Computed values

[PBEsol] InFeTa₂O₈ [#8]: mean atomic volume = 13.6 Å^3/atom
[LDA] Mg₂Pt₂ZnIn [#115], at 2 GPa: mean atomic volume = 18.7 Å^3/atom
[r2SCAN] WNb₆ [#139]: mean atomic volume = 17.6 Å^3/atom
[r2SCAN+D3(BJ)] C2H4N4 [P21/c]: mean atomic volume = 10.2 Å^3/atom [measured: volume 10.71 Å³/atom (200 K, diffraction)]
[r2SCAN] CsRbNa₂Cd₂O₄ [#5], -1.2% (001) biaxial strain: mean atomic volume = 18.4 Å^3/atom
[r2SCAN] MnZnGa₄O₈ [#216], -2% (111) biaxial strain: mean atomic volume = 10.3 Å^3/atom
[SOGGA11] Pb₂CdSnSe₂S₂ [#6], +1.6% (100) biaxial strain: mean atomic volume = 25.3 Å^3/atom
[SevenNet-0 (machine-learned potential)] Ba₂FeF₆ [#139]: mean atomic volume = 16.4 Å^3/atom
[mBEEF] CuTePSe [#160]: mean atomic volume = 24.1 Å^3/atom
[rev-vdW-DF2] carbon disulfide [#205]: mean atomic volume = 26.0 Å^3/atom
[PET-OMAD-S+D3(BJ) (machine-learned potential)] tetragonal scheelite bismuth vanadate: mean atomic volume = 12.3 Å^3/atom [measured: BiVO4 (Pbcn): volume 13.46 Å³/atom (diffraction)]
[PET-MAD-S 1.6 (machine-learned potential)] Cu₄Zn₅ [#139] (remark: doubtful: it relaxed to a cell whose proportions differ from the given one's by over 8%): mean atomic volume = 12.6 Å^3/atom
[SevenNet-0 (machine-learned potential)] Li2HgGeS3Se [P1], P1 order with 67% unlike pairs: mean atomic volume = 23.2 Å^3/atom
[PET-OMat-S (machine-learned potential)] gamma′-trinickel aluminide, +1.6% [111] uniaxial strain: mean atomic volume = 11.3 Å^3/atom
[HISS] Sc₄Sb₂AsP [#164]: mean atomic volume = 22.4 Å^3/atom
[r2SCAN+D3(BJ)] C₈H₁₈N₂Te₄ [#12]: mean atomic volume = 13.7 Å^3/atom
[HSE12s] ScTl₃C₃ [#194]: mean atomic volume = 16.5 Å^3/atom
[r2SCAN+rVV10] PtZrSnSe6 [P-31c]: mean atomic volume = 25.0 Å^3/atom
[PBEsol] Na₂AgTl₃S₆ [#12]: mean atomic volume = 21.2 Å^3/atom
[r2SCAN] Pb₄S₃Te [#12]: mean atomic volume = 28.5 Å^3/atom
[HSE06] SbIn₃S₄Te₂ [#8]: mean atomic volume = 33.2 Å^3/atom
[r2SCAN] SrGeS₂O₈ [#166]: mean atomic volume = 12.3 Å^3/atom
[HSE06] LaRuAl [C2/m]: mean atomic volume = 22.0 Å^3/atom
[LDA] Ga₂B₂N₃As [#156], at 6 GPa (remark: doubtful: it relaxed to a cell whose proportions differ from the given one's by over 8%): mean atomic volume = 10.4 Å^3/atom
[r2SCAN] MnCu₄Hg₅ [#123], +1.2% (001) biaxial strain: mean atomic volume = 16.8 Å^3/atom
[PBEsol] A15 Cr₃Ir, -1.5% (001) biaxial strain: mean atomic volume = 11.9 Å^3/atom [measured: unstrained Cr3Ir (Pm-3n): volume 12.85 Å³/atom (diffraction)]
[MACE-MPA-0 (machine-learned potential)] Na₂BaSiSe₄ [#121]: mean atomic volume = 28.8 Å^3/atom
[r2SCAN] CoRh₃Cu₄Al₈ [#44], -0.75% (001) biaxial strain: mean atomic volume = 12.8 Å^3/atom
[PET-OMat-S (machine-learned potential)] SrMnNiGe₂ [#5]: mean atomic volume = 18.6 Å^3/atom
[PET-MAD-S 1.6 (machine-learned potential)] In₃GaAl₂Sb₆ [#8], ordered Cm structure with 67% unlike-atom pairs: mean atomic volume = 32.0 Å^3/atom
[PBEsol] IrCoRhAl₄ [#38], -2% (001) biaxial strain: mean atomic volume = 13.7 Å^3/atom
[r2SCAN] Pb₃SnS₄ [#15], -0.5% [001] uniaxial strain: mean atomic volume = 26.1 Å^3/atom